Simulation summary

CaCuP (P63/mmc, hexagonal)
functional: DFT-PBEsol
lattice parameter along the a axis: 3.979 Å
unit cell dimension c: 7.791 Å
mass density: 4.185 g/cm³
average nearest-neighbor distance ⟨dNN⟩: 2.535 Å
shortest interatomic distance: 2.297 Å
measured: a = 4.055 Å (X-ray diffraction)

alpha-Fe
functional: DFT-PBEsol
lattice parameter along the a axis: 2.788 Å
mass density: 8.556 g/cm³
average nearest-neighbor distance ⟨dNN⟩: 2.415 Å
average nearest-neighbor distance around Fe (CN = 8): 2.415 Å
measured: a = 2.866 Å (bcc, ferrite phase in carbon steel), density 7.9 g/cm³ (99.95% pure)